First-principles data

formula & space group & system & experiment & functional & remark & largest local magnetic moment (spin contribution) [μ_B] \\
\hline
AlDyO$_3$ & R$\bar{3}$c & - & AlDyO3 (orthorhombic perovskite, Pnma): ordered moment 9.2 μB (for Dy) & PBEsol & - & 4.832 \\
GeCrTe$_3$ & R$\bar{3}$ & 2D sheet, 2-layer & - & HSEsol & - & 3.397 \\
ferroelectric LiNbO3 & R3c & Sn substituting for Nb, 1 in 8 & - & PBE & - & 0.152 \\
K4Cl3Br & R-3m & neutral Cl vacancy (site 2 of 2), under +1% of biaxial strain in the (0001) plane ({111} on the underlying cubic axes), 32-atom cell & - & PBEsol & - & 0.016 \\
BiTlSe$_2$ & R$\bar{3}$m & neutral bismuth antisite on the thallium site, 28-atom supercell & - & PBE & - & 0.000 \\
FeMgF$_4$ (010) & Cmmm & 10.2 Å thick film & - & WC & - & 3.583 \\
O3-RuNaO$_2$ & - & - & - & r²SCAN & - & 0.871 \\
MnLiF$_3$ & R$\bar{3}$ & - & - & PBEsol+U & - & 4.616 \\
TiTaO4 & I-4m2 & - & - & PBEsol & - & 0.644 \\
ilmenite TiNiO$_3$ (10$\bar{1}$1) & - & 8.4 Å thick film & - & r²SCAN & - & 1.627 \\
TaCrO$_4$ (010) & Cmmm & 6.6 Å thick film & - & PBE & - & 2.773 \\
pyrophanite (MnTiO3) & R-3 & - & ordered moment 4.55 μB (for Mn, at 4.2 K, by neutron diffraction) & PBE & not the ground state & 4.215 \\